Computed values

Hg<sub>4</sub>Mg<sub>2</sub>Se<sub>5</sub>S in Cm, monoclinic, (100) biaxial strain, ε = +0.75% by SevenNet-l3i5 (machine-learned potential) (remark: without LO-TO splitting) -> highest Γ-point phonon frequency 307 cm-1
manganese(II) niobate in C2/m, monoclinic by HSE06 -> theoretical band gap 3.19 eV
Au2Pd2SnSb in R3m, on the lattice of Au2In2SnSb by SG4 -> mean density of states in a window of roughly ±0.2 eV centred on E<sub>F</sub> 0.495 states/eV per atom
TiLaBN in P4/nmm, tetragonal by r²SCAN+SOC -> net magnetic moment μ 0.38 μB/atom
Pd2Si in Immm, on the lattice of Cu2Si by HSE06 -> mean density of states in a window of roughly ±0.2 eV centred on E<sub>F</sub> 0.324 states/eV per atom, ⟨v<sub>F</sub>⟩ 9.796 10⁵ m/s
Al<sub>2</sub>GaBAs<sub>4</sub> in P3m1, trigonal, same cell size and shape as GaAl<sub>2</sub>BP<sub>4</sub> by HSE06 -> theoretical band gap 0.97 eV
CrMo<sub>2</sub>W in Imm2, orthorhombic by LDA -> theoretical band gap 0.00 eV
chalcopyrite zinc germanium diarsenide in I-42d, tetragonal by r2SCAN -> mean atomic volume 22.5 Å^3/atom [observed: volume 22.40 Å³/atom (diffraction)]
Al<sub>2</sub>Cu<sub>6</sub>B in Fm-3m, cubic by PET-MAD-S 1.6 (machine-learned potential) -> softest optical mode frequency at q = 0 (negative if unstable) 117.2 cm-1
rock-salt MgSe in Fm-3m, +5.4% shear strain between [110] and [001] by evGW@r²SCAN -> theoretical band gap 3.12 eV [observed: unstrained MgSe (zinc blende, F-43m): band gap 4.05 eV (300 K)]
TiSe in P63/mmc by r2SCAN (remark: without LO-TO splitting) -> highest Γ-point phonon frequency 263 cm-1
ordered Mg<sub>0.5</sub>Zn<sub>0.5</sub>ThN<sub>2</sub> in Pmm2, orthorhombic by HSE06 -> formation energy from the elements -1.10 eV/atom
SnPb<sub>2</sub>MgS<sub>4</sub> in C2/m, monoclinic, same cell size and shape as MgPb<sub>2</sub>SnSe<sub>4</sub> by AM05 -> theoretical minimum direct band gap 0.969 eV
Ti4IrPd in P4/mmm by PBEsol -> elastic stiffness c33 207.3 GPa, elastic stiffness c44 110.1 GPa, Voigt-Reuss-Hill Poisson ratio ν<sub>VRH</sub> 0.302, longitudinal sound velocity v<sub>l</sub> (polycrystalline) 5.591 km s⁻¹, aggregate shear-wave velocity V<sub>S</sub> 2.976 km s⁻¹, elastic-constant Debye temperature T<sub>D</sub> 399.5 K
Cr3Si-type PtTi<sub>3</sub>, under +4.5% shear between [001] and [110] by r2SCAN -> softest optical mode frequency at q = 0 (negative if unstable) 112.6 cm-1
Al<sub>3</sub>Rh<sub>2</sub>Ti in P4/mmm, tetragonal, (001) biaxial strain, ε = +1.5% by HISS -> mean atomic volume 14.1 Å^3/atom
NiV<sub>2</sub>Si<sub>2</sub> in Immm, orthorhombic by SevenNet-0 (machine-learned potential) -> bulk modulus K 187 GPa
InNaLi<sub>2</sub>Cl<sub>6</sub> in R3, rhombohedral, (10-10) biaxial strain, ε<sub>∥</sub> = -2.4%, ε<sub>⊥</sub> = 0 by HSE06 -> mean nearest-neighbor separation 2.493 Å, minimum first-shell distance around Na 2.663 Å, longest Na–neighbour distance in the first coordination sphere 2.862 Å
β-beryllium monoxide, (110) biaxial strain, ε = +3% by HSE06+BSE -> electron–hole binding energy of the lowest direct excitonic state 0.641 eV, lowest bright exciton energy 7.938 eV, BSE refractive index at 589 nm 1.749 [observed: unstrained BeO (wurtzite, P63mc): exciton binding energy 175 meV, refractive index 1.73 (at 589 nm, 293 K)]
Cd<sub>3</sub>Ca<sub>2</sub>SrSe<sub>6</sub> in C2, monoclinic by optB88-vdW (remark: doubtful: it includes the strain energy of another functional's geometry) -> formation energy from the elements -1.32 eV/atom
ordered In<sub>0.5</sub>Al<sub>0.5</sub>As<sub>0.75</sub>P<sub>0.25</sub> in Pmm2, orthorhombic by HSE06 -> theoretical band gap 1.66 eV
Zr<sub>3</sub>MgN<sub>4</sub> in I4/mmm, tetragonal by LDA -> formation energy from the elements -2.01 eV/atom
MgCaAsH in P4/nmm, tetragonal by HSE06 (remark: without LO-TO splitting) -> highest Γ-point phonon frequency 897 cm-1
ordered In<sub>0.25</sub>Ga<sub>0.25</sub>Al<sub>0.5</sub>Sb in P-4m2, tetragonal by DD-PBE0 -> theoretical band gap 0.72 eV